Computed values

formula & symmetry & case & functional & result & experiment \\
\hline
CdAsI & #11 & - & LDA & density of electronic states g(E) within roughly 0.2 eV on either side of the Fermi level 0.178 states/eV per atom & - \\
C16H8F6O6S2 & #2 & - & HSE06+D3 & calculated E_g (direct) 2.727 eV & - \\
C8H4N2S2 & #14 & under 6 GPa & r²SCAN+D3(BJ) & d_max from H to its first coordination shell 1.078 Å; volume change -18.83 % & - \\
CrAsS2 & #12 & - & r2SCAN & density of electronic states g(E) within roughly 0.4 eV on either side of the Fermi level 0.233 states/eV per atom; maximum atom-resolved spin moment 2.789 μ_B & - \\
Sn2WMoS8 & #156 & uniaxial strain ∥ [1-100]: -1.5% & rev-vdW-DF2 & σ_uniaxial (tensile > 0) -2.546 GPa & - \\
MgCd2Zn2O5 & P1 & - & r2SCAN & volume per atom 13.5 Å³/atom & - \\
Na2FeH4 & #139 & - & PET-OMat-S (machine-learned potential) & elastic stiffness c44 33.58 GPa; polycrystalline Poisson's ratio ν (Hill average) 0.171; isotropic aggregate V_P 6.067 km s⁻¹; transverse acoustic velocity v_T in polycrystalline form 3.820 km s⁻¹; Debye temperature from elastic constants 590.5 K & - \\
Ag2SiTe3 & #44 & - & HSE06 & bulk modulus B 42 GPa & - \\
Sc2PtAl4Sn2 & I4/mmm & - & r2SCAN & density of electronic states g(E) within roughly 0.2 eV on either side of the Fermi level 0.367 states/eV per atom & - \\
Ba3TiO5 & #215 & - & PBEsol & polycrystalline Poisson's ratio ν (Hill average) 0.370; isotropic aggregate V_P 4.487 km s⁻¹; transverse acoustic velocity v_T in polycrystalline form 2.035 km s⁻¹; Debye temperature from elastic constants 255.6 K & - \\
Mn3Sn2Se2 & #166 & ferromagnetic (0001) planes stacked antiferromagnetically & PBEsol & magnetization M 0.00 μB/atom & - \\
C7H13ClN2O5 & P21/c & +2.4% shear strain between [001] and [010] & PBE0 & calculated band-gap energy 6.91 eV & - \\
tungsten dioxide & #88 & - & PBEsol & density of electronic states g(E) within roughly 0.4 eV on either side of the Fermi level 0.232 states/eV per atom; maximum zone-centre phonon frequency ω_max of the modelled cell 787.1 1/cm & - \\
BeHgCdS3 & #44 & - & MACE-MPA-0 (machine-learned potential) & isotropic shear modulus μ (Hill approximation) 20.48 GPa; aggregate Young's modulus Y (VRH) 54.81 GPa; polycrystalline Poisson's ratio ν (Hill average) 0.338; isotropic aggregate V_P 3.980 km s⁻¹; transverse acoustic velocity v_T in polycrystalline form 1.969 km s⁻¹; Debye temperature from elastic constants 235.2 K & - \\
ZnTe & F-43m & +3.38% shear strain between [110] and [001] & bond-order (force field) & strain energy 2.568 meV atom⁻¹; shear stress component 0.882 GPa & - \\
cubic sodium selenoantimonate & - & - & PBEsol & lowest Γ-point phonon frequency excluding acoustic modes (imaginary reported as negative) 59.76 1/cm; linear birefringence (e-ray index minus o-ray index) 0.000 & - \\
cerium fluorosulfide & #194 & - & LDA & density of electronic states g(E) within roughly 0.2 eV on either side of the Fermi level 3.680 states/eV per atom; electron spin polarization in an energy window around E_F 95.71 %; maximum atom-resolved spin moment 0.888 μ_B & - \\
TaMo6Cr & C2/m & Cmmm order & MACE-MPA-0 (machine-learned potential) & volume per atom 15.6 Å³/atom & - \\
FeCo3Al2 & #123 & uniaxial strain ∥ [001]: +1% & r2SCAN & density of electronic states g(E) within roughly 0.2 eV on either side of the Fermi level 0.245 states/eV per atom; electron spin polarization in an energy window around E_F 17.53 %; maximum atom-resolved spin moment 3.124 μ_B & - \\
Cu2CdGeSe2Te2 & P1 & P1 order with 50% unlike pairs & AM05 & density of electronic states g(E) within roughly 0.4 eV on either side of the Fermi level 0.343 states/eV per atom & - \\
Mo3CoNi2Si3 & #156 & with the lattice vectors of Nb3CoNi2Si3 & PBEsol & calculated band-gap energy 0.00 eV & - \\
Cr2TaZrC4 & #10 & with the lattice vectors of Cr2TaNbC4 & vdW-DF2 & calculated band-gap energy 0.00 eV & - \\
W2CoPt2Si4 & #156 & - & RPA@r²SCAN & formation energy per atom 0.10 eV per atom & - \\
C5BCl2MnO5 & #43 & under 2 GPa & optB88-vdW & volume per atom 14.2 Å³/atom & C5BCl2MnO5 (Fdd2) at ambient pressure: volume 17.30 Å³/atom (173 K, diffraction) \\